First-principles data

SnGe7C4 [Cm] was studied in revPBE, where its average DOS within approximately ±0.4 eV of the Fermi level equals 0.128 states/eV per atom.
Within DFT-PBE, chalcopyrite lithium selenoindate is found to have a formation energy per atom of -0.9 eV per atom.
MnFe₆Co [#139] was studied in DFT (LDA), where its average DOS within approximately ±0.4 eV of the Fermi level equals 0.952 states/eV per atom, its spin polarization near EF equals 21.83 % and its largest on-site spin moment equals 2.365 Bohr magnetons.
Within DFT-PBEsol, PdNi₃Ge₂Si₂ [#6] ((001) plane strained biaxially by -1.5%) is found to have a calculated bandgap energy of 0.0 eV.
TaWSi₂ [#47] (at 3 GPa) was studied in PET-OMat-S (machine-learned potential), where its average volume per atom equals 15 Å3/atom.
zinc-blende Si₀.₅Ge₀.₅ ((110)-plane biaxial strain: +3.6%, cell clamped out of plane) was studied in HSEsol, where its calculated bandgap energy equals 0.9 eV. When Si0.5Ge0.5 (alloy, amorphous) is measured, the optical gap is 1.43 eV (film, hydrogenated a-Si,Ge:H, about 50 at.% Ge, magnetron sputtered, Tauc plot).
Within DFT-PBEsol, Zr₅C₂P₃ [#166] is found to have a theoretical density of 6.031 g cm⁻³, an average distance from each atom to its closest neighbor of 2.463 Å, an a-axis lattice constant of 3.500 Å, a lattice parameter c of 44.61 Å and an average distance from the P site to its 6 nearest neighbors of 2.602 Å.
Within PBE+U, tin(IV) oxide (SnO₂) [#137] (remark: without LO-TO splitting) is found to have a top zone-centre optical mode of 663 cm⁻¹. Experiment gives SnO2 (rutile, P42/mnm) a highest zone-centre phonon of 779.5 cm⁻¹ (powder, 80 K, Raman spectroscopy).
cubic zirconium(IV) oxide [#225] (at 6 GPa) was studied in DFT-PBE, where its calculated bandgap energy equals 3.4 eV. In the lab, ZrO2 (cubic fluorite, Fm-3m) at ambient pressure shows a band gap of 5.8 eV (indirect).
IrCo₂NiAl₄ [#123] was studied in PET-OMat-S (machine-learned potential), where its c44 equals 124.2 GPa, its Poisson's ratio (Voigt–Reuss–Hill average) equals 0.275, its longitudinal wave velocity of the polycrystalline aggregate equals 6.168 km s⁻¹, its polycrystalline transverse sound velocity equals 3.436 km s⁻¹ and its elastic-constant Debye temperature TD equals 493.6 K.
Within DFT-PBE, Ge3Sn3N8 [Pm] is found to have an a-axis lattice constant of 8.493 Å, a lattice constant b of 3.285 Å, a lattice parameter c of 8.540 Å, a theoretical density of 5.477 g cm⁻³, an average distance from each atom to its closest neighbor of 1.914 Å and a ∠(a, c) of the conventional cell of 119.2 degrees.
Within rigid-ion Morse (force field), ordered Sn₀.₅Si₀.₅O₂ [#65] ((001) plane strained biaxially by +2%) is found to have an elastic strain energy of 11.77 meV atom⁻¹ and a mean in-plane stress (negative in compression) of 9.042 GPa.
Within DFT-r2SCAN, AlB2-type ScB2 [P6/mmm] is found to have a lowest optical-branch frequency at the BZ center (negative for an imaginary mode) of 418.5 cm⁻¹.
Al₄NP₂As [#160] was studied in GFN1-xTB (tight binding), where its G_VRH equals 31.48 GPa, its Young's modulus (Voigt–Reuss–Hill average) equals 82.30 GPa, its c11 equals 122.2 GPa, its c12 equals 51.59 GPa, its c13 equals 40.35 GPa and its c33 equals 131.8 GPa.
LuLaTa₂O₈ [#3] was studied in DFT-HSE06, where its calculated bandgap energy equals 5.5 eV.
Within PET-OMat-S (machine-learned potential), zinc-blende aluminium arsenide [#216] ((001) plane strained biaxially by -3%) is found to have a lowest optical-branch frequency at the BZ center (negative for an imaginary mode) of 357.4 cm⁻¹.
RuIr [#187] ((0001) plane strained biaxially by -3.6%) was studied in DFT-PBEsol (remark: doubtful), where its elastic strain energy equals 92.84 meV atom⁻¹.
Within DFT-PBEsol, K2NaAlF6 [Fm-3m] (+1% biaxial strain in the (110) plane) is found to have a theoretical density of 2.967 g cm⁻³, an average distance from each atom to its closest neighbor of 2.072 Å, a shortest K–neighbor distance in the first coordination shell of 2.860 Å, a distance from potassium to the furthest atom in its first coordination sphere of 2.907 Å and a strain along the (110) plane normal of -0.667 %. When unstrained K2NaAlF6 (elpasolite, Fm-3m) is measured, the density is 2.99 g/cm³ (given as specific gravity).
Cd4SSe2Te [P3m1] (+1.5% biaxial strain in the (0001) plane) was studied in DFT-r2SCAN, where its average volume per atom equals 30 Å3/atom.
Within DFT-r2SCAN, TiSi₃O₈ [#156] ((101̄0) plane strained biaxially by +1.5%) is found to have an average volume per atom of 19 Å3/atom.
Within MACE-MPA-0+D3(BJ) (machine-learned potential), ScGaAl₂O₆ [#146] is found to have a bulk modulus of 208 GPa.
Within DFT-PBEsol, CoRuCu₄ [#166] is found to have a theoretical density of 8.198 g cm⁻³, an average distance from each atom to its closest neighbor of 2.356 Å, an a-axis lattice constant of 3.735 Å, a lattice parameter c of 20.83 Å and an average distance from the Ru site to its 8 nearest neighbors of 2.462 Å.
TiO2-II [Pbcn] was studied in DFT-PBEsol, where its a-axis lattice constant equals 4.539 Å, its lattice constant b equals 5.497 Å, its lattice parameter c equals 4.881 Å, its theoretical density equals 4.356 g cm⁻³ and its average distance from each atom to its closest neighbor equals 1.869 Å. As measured, it has a = 4.531, b = 5.501, c = 4.906 Å (powder, on the paper's own axes) and a density of 4350 kg/m³, or 4.35 g/cm³ (α-PbO2 type, orthorhombic, theoretical (X-ray) density).
ordered Cd₀.₅Zn₀.₅Se [#156] (fixed CdZnS₂ cell) was studied in HSE06@PBE, where its calculated bandgap energy equals 1.9 eV. Experiment gives unstrained Cd0.5Zn0.5Se (alloy, F-43m) a band gap of 2.1 eV (experimental value quoted from Adachi's 2009 compilation).